DFT results

formula & space group & system & theory & remark & cell volume per atom [A^3/atom] & observed \\
\hline
SiSn & P-6m2 & - & rMS-RPBEl & - & 27.6 & - \\
orthorhombic AgCu2Sn intermetallic & #40 & - & PET-MAD-S 1.6 (machine-learned potential) & - & 15.8 & - \\
BaHfP2 & R-3m & - & DFT (PBEsol) & - & 23.5 & - \\
cubic TiNbCr4 intermetallic & #216 & - & MACE-MPA-0 (machine-learned potential) & - & 13.8 & - \\
trigonal ScInAlN3 (scandium indium aluminum nitride) & #156 & [1-100] axis strained uniaxially by -2.25% & PET-MAD-S 1.6 (machine-learned potential) & - & 10.6 & - \\
cubic W3Fe intermetallic & #225 & - & OFR2 & not the ground state & 14.7 & - \\
rhombohedral Ra2LaSbO6 & #148 & - & PET-MAD-S 1.6 (machine-learned potential) & - & 16.8 & - \\
tetragonal LiZn2GaO4 (lithium zinc gallium oxide) & #121 & - & DFT (PBEsol) & - & 11.3 & - \\
Mn2FeAl & P4/mmm & - & r2SCAN meta-GGA & doubtful: it relaxed to a cell whose proportions differ from the given one's by over 8% & 13.4 & - \\
AgBiF4 & P4/mmm & - & SevenNet-l3i5 (machine-learned potential) & - & 16.0 & - \\
rhombohedral Pb3MgSe2Te2 & #160 & under biaxial strain of +1% in the (10-10) plane & DFT (PBEsol) & - & 29.2 & - \\
CaNi2Si2N & I4/mmm & - & MACE-MPA-0 (machine-learned potential) & - & 13.9 & - \\
orthorhombic GaAl2B2N5 & #44 & at 4 GPa & DFT (PBEsol) & - & 8.5 & - \\
hexagonal Ni3Sn intermetallic & #194 & - & r2SCAN meta-GGA & - & 12.5 & volume 12.89 Å³/atom (diffraction) \\
hexagonal PtAg3 intermetallic & #194 & - & r2SCAN meta-GGA & - & 16.7 & - \\
gamma-gallium selenide & - & [11-20] axis strained uniaxially by +0.8% & HSE06+D3 & - & 25.2 & unstrained GaSe (P63/mmc): volume 24.24 Å³/atom (diffraction) \\
rhombohedral potassium hexafluorotantalate & #148 & - & DFT (PBEsol) & - & 23.6 & - \\
bct silicon & #139 & at 4 GPa & r2SCAN meta-GGA & - & 20.4 & Si (Fd-3m) at ambient pressure: volume 20.02 Å³/atom (298 K, diffraction) \\
YCuIn & C2/m & - & DFT (PBEsol) & - & 20.7 & - \\
WTe2 & R3m & - & r2SCAN+rVV10 & - & 25.9 & - \\
tetragonal ordered Mg0.5Hg0.5SiP2 & #82 & - & AM05 & - & 20.9 & - \\
In2Al2N3As & Cmm2 & at 3 GPa & PET-OMat-S (machine-learned potential) & - & 15.5 & - \\
Y2HfN3 & P-3m1 & - & rev-vdW-DF2 & - & 13.3 & - \\
triclinic Na2BeGeSe3S & #1 & under biaxial strain of +1.5% in the (001) plane & PET-OMat-S (machine-learned potential) & - & 24.6 & - \\